Task: estimate the DFT-HSE06 result for the lithium copper manganese sulfide LiCuMnS₂ (Fdd2, orthorhombic).
Answer: magnetic moment 0.00 μB/atom

Task: estimate the DFT-r2SCAN result for Sr(OH)₂·2H₂O (Cm, monoclinic).
Answer: theoretical least direct gap 5.16 eV

Task: estimate the r²SCAN+U result for CuV₂O₆ (copper metavanadate) (Pm, monoclinic).
Answer: formation energy -1.92 eV/atom

Q: What does DFT-HSE06 give for Mg3SbAs (P3m1)?
A: The theoretical band gap is 1.02 eV.

Task: estimate the derived from the RPA on formation and cohesion (on PBEsol's orbitals) result for Li4CrN3 (Cmce).
Answer: formation energy per N atom by the RPA -1.80 eV

Task: estimate the DFT-HSE06 result for YBi2O4I (P4/mmm).
Answer: theoretical least direct gap 2.81 eV

Task: estimate the DFT-r2SCAN result for the lanthanum uranium oxide La₂U₂O₉ (P3̄m1, trigonal).
Answer: bulk modulus 167 GPa

Q: What does DFT-PBE give for the potassium lithium oxide KLiO (C2/c, monoclinic)?
A: The density is 2.08 g/cm³, the energy above competing phases is 24 meV/atom and the cohesive energy is 3.27 eV/atom.

Q: What does r²SCAN+rVV10 give for the barium copper arsenide BaCu₂As₄ (Fddd, orthorhombic)?
A: The formation energy is -0.47 eV/atom.

Task: estimate the DFT-r2SCAN result for the magnesium cobalt silicide Mg₂Co₃Si (R3̄m, rhombohedral).
Answer: formation energy -0.20 eV/atom

Q: What does r²SCAN+rVV10 give for Ag2SnBr6 (R-3)?
A: The magnetic moment is 0.00 μB/atom.

Task: estimate the DFT-r2SCAN result for Sr₂Cu₂NiO₂S₂ (I4/mmm, tetragonal).
Answer: formation energy -1.54 eV/atom

Q: What does RPBE against the same mixture give for TaO2 (P21/c) (compare: mixture)?
A: The energy in RPBE above the mixture of its competing phases is 57 meV per atom.

Task: estimate the DFT-r2SCAN result for NaLuF₄ (sodium lutetium fluoride) (P4/mmm, tetragonal).
Answer: formation energy -3.94 eV/atom

Q: What does DFT-r2SCAN give for BaTl (I4/mmm)?
A: The magnetic moment is 0.00 μB/atom.

Task: estimate the DFT-r2SCAN result for ThAsSe (P4/nmm, tetragonal).
Answer: density 8.74 g/cm³, energy above competing phases 9 meV/atom, cohesive energy 5.42 eV/atom and states at Fermi level 0.32 per eV per atom

Q: What does r²SCANh give for ordered Ga₁.₅Al₀.₅O₃ (Cm, monoclinic)?
A: The formation energy is -2.42 eV/atom.

Task: estimate the vdW-DF-cx result for Tl2S (P-3m1).
Answer: theoretical excess of a free layer's least direct gap over its band gap 0.23 eV, depth of a free layer's highest filled level below the vacuum's 4.75 eV, step in the vacuum level across a free layer 0.00 eV, theoretical excess of a free layer's band gap over the crystal's 1.39 eV and net moment of a free layer 0 μB per nm²

Task: estimate the DFT-r2SCAN result for the lead titanium fluoride PbTi₂F₁₀ (P1̄, triclinic).
Answer: formation energy -3.42 eV/atom

Task: estimate the r²SCAN+U result for the potassium manganese oxide K₂MnO₃ (P1̄, triclinic).
Answer: formation energy -1.82 eV/atom

Task: estimate the r²SCAN+rVV10 result for Cs2K3Zn5As5 (Amm2).
Answer: theoretical band gap 0.72 eV

Q: What does DFT-r2SCAN give for the scandium palladium phosphide ScPdP (Pnma, orthorhombic)?
A: The density is 6.40 g/cm³, the cohesive energy is 5.17 eV/atom and the states at Fermi level is 0.033 per eV per atom.

Task: estimate the DFT-PBE result for intermetallic Ta₂MoCo₃ (R3̄m, rhombohedral).
Answer: formation energy -0.15 eV/atom

Task: estimate the r²SCANh result for ordered Mg₀.₆Cd₀.₄S (C2, monoclinic).
Answer: theoretical band gap 3.54 eV

Task: estimate the DFT-r2SCAN result for MnIrP (F-43m).
Answer: largest atomic moment 3.29 μB, magnetisation 0.76 T, size of the spin polarisation at Fermi level 99 % and lead of parallel spins over the best other order 78 meV per magnetic atom

Q: What does DFT-HSE06 give for the cesium copper chloride CsCu₂Cl₃ (Cmcm, orthorhombic)?
A: The theoretical band gap is 3.57 eV.
When CsCu2Cl3 (Cmcm) is measured, the optical gap is 4.33 eV (film, 90 K, optical absorption).

Q: What does DFT-PBE give for the cesium hafnium telluride Cs₂HfTe₃ (Cmcm, orthorhombic)?
A: The volume is 46.6 Å³/atom.

Q: What does DFT-r2SCAN give for KLiCd₂BiSb (Amm2, orthorhombic)?
A: The density is 5.55 g/cm³ and the cohesive energy is 1.96 eV/atom.

Task: estimate the DFT-r2SCAN result for intermetallic KNaSn₂Bi₂ (P6₃mc, hexagonal).
Answer: formation energy -0.29 eV/atom

Task: estimate the PET-MAD, anharmonic (SCPH), on a structure that the potential relaxed and DFT didn't result for BaHg2Sn2 (I4/mmm) (temperature: 300).
Answer: lowest static frequency in the superlattice at 300 K by SCPH in a learned potential 19 cm⁻¹, static frequency of the softest mode that doubles the cell at 300 K by SCPH in a learned potential 21 cm⁻¹, anharmonicity σ, with zero-point motion, at 300 K by SCPH in a learned potential 0.33, vibrational free energy at 300 K by SCPH in a learned potential -92.0 meV per atom, temperature from which it is stable by SCPH in a learned potential 0.0 K and anharmonicity σ, without zero-point motion, at 300 K by SCPH in a learned potential 0.33

Q: What does DD-RSH-CAM with spin-orbit coupling give for Ni2In-type rubidium sulfide?
A: The theoretical excess of the least direct gap over the band gap by DD-RSH-CAM is 0.00 eV.

Q: What does DFT-r2SCAN give for the strontium palladium gold antimonide SrPd₂AuSb (P4/nmm, tetragonal)?
A: The bulk modulus is 81 GPa.